Task: estimate the r²SCAN result for Ca2NiSn2 (Pmmn).
Answer: cell volume per atom 24.8 Å³/atom

Task: estimate the r²SCAN result for MgCuGa (F-43m).
Answer: cell volume per atom 17.3 Å³/atom

Task: estimate the r²SCAN result for TiCrAlC (P-6m2).
Answer: cell volume per atom 12.6 Å³/atom

Q: What does r²SCAN give for LiLa(CN2)2 (P2_1/m)?
A: The cell volume per atom is 12.5 Å³/atom.

Q: What does r2SCAN+U+rVV10 give for Cs2AgCrCl6 (P-3m1)?
A: The cell volume per atom is 27.7 Å³/atom.

Q: What does r2SCAN+U give for MnTcBr6 (P312)?
A: The cell volume per atom is 30.9 Å³/atom.

Task: estimate the HSEsol result for In2AsP (P-4m2).
Answer: cell volume per atom 26.3 Å³/atom

Task: estimate the r²SCAN result for Ca3Rh4Ge4 (I-43m).
Answer: cell volume per atom 19.7 Å³/atom

Task: estimate the r²SCAN result for Bi2Cu3S5 (R-3m).
Answer: cell volume per atom 21.3 Å³/atom

Q: What does r2SCAN+rVV10 give for RbAlTiO4 (P2_1/m)?
A: The cell volume per atom is 13.7 Å³/atom.

Q: What does r2SCAN+U give for Tl5Ni2Cl9 (C2/m)?
A: The cell volume per atom is 27.2 Å³/atom.

Q: What does HSEsol give for ScAlN2 (I41/amd)?
A: The cell volume per atom is 9.7 Å³/atom.

Q: What does r²SCAN give for RbAl(CN2)2 (I4/mcm)?
A: The cell volume per atom is 16.6 Å³/atom.

Task: estimate the r²SCAN result for Cs2Fe2AuO3 (R32).
Answer: cell volume per atom 22.8 Å³/atom

Task: estimate the r2SCAN+rVV10 result for CuTeCl (P4_122).
Answer: cell volume per atom 25.4 Å³/atom

Task: estimate the r2SCAN+U result for NaNiFeF7 (Imma).
Answer: cell volume per atom 13.7 Å³/atom

Task: estimate the r²SCAN result for CsSbF6 (P6322).
Answer: cell volume per atom 24.7 Å³/atom
In experiments on CsSbF6 (R-3), the volume is 18.62 Å³/atom (diffraction).

Task: estimate the DFT-LDA result for NaLiSi2 (C2/c).
Answer: cell volume per atom 19.6 Å³/atom

Task: estimate the LAK result for NaLi5P2 (R-3m).
Answer: cell volume per atom 13.9 Å³/atom

Task: estimate the r²SCAN result for Li5Nd2Zn3Sb6 (R3m).
Answer: cell volume per atom 24.2 Å³/atom

Q: What does r²SCAN give for MnVO4·H2O (C2/c)?
A: The cell volume per atom is 11.1 Å³/atom.

Task: estimate the r²SCAN result for CoRhGe (Cmcm).
Answer: cell volume per atom 13.1 Å³/atom

Q: What does GGA-PBE give for LiReO4 (R3m)?
A: The cell volume per atom is 24.4 Å³/atom.
In the lab, LiReO4 (P-1) shows a volume of 14.47 Å³/atom (diffraction).

Task: estimate the r²SCAN result for Pd2Ga (Pnma).
Answer: cell volume per atom 14.6 Å³/atom
Measurements on it find a volume of 14.54 Å³/atom (diffraction).

Task: estimate the r2SCAN+D4 result for MoTe2 (P-3m1) (non-spin-polarized).
Answer: cell volume per atom 26.4 Å³/atom
As measured, MoTe2 (P63/mmc) has a volume of 24.96 Å³/atom (diffraction).

Task: estimate the GGA-PBE result for double perovskite Cs2NaBiCl6.
Answer: cell volume per atom 33.8 Å³/atom
When it is measured, the volume is 31.87 Å³/atom (298 K, diffraction).

Q: What does r2SCAN+rVV10 give for NbBr5 (C2/m)?
A: The cell volume per atom is 31.0 Å³/atom.
Experimentally, NbBr5 (P-1) has a volume of 30.28 Å³/atom (215 K, diffraction).

Q: What does r2SCAN+U+rVV10 give for CrRuBr6 (R3)?
A: The cell volume per atom is 26.4 Å³/atom.

Q: What does r²SCAN give for ZrRh6Si3P (P-6m2)?
A: The cell volume per atom is 14.0 Å³/atom.

Q: What does GGA-PBE give for Li9Al (P4/mmm)?
A: The cell volume per atom is 18.9 Å³/atom.

Q: What does HSE give for TlYF6 (Amm2)?
A: The cell volume per atom is 12.0 Å³/atom.

Task: estimate the GGA-PBE result for ZnCoMoCl7 (Cmc2_1).
Answer: cell volume per atom 27.7 Å³/atom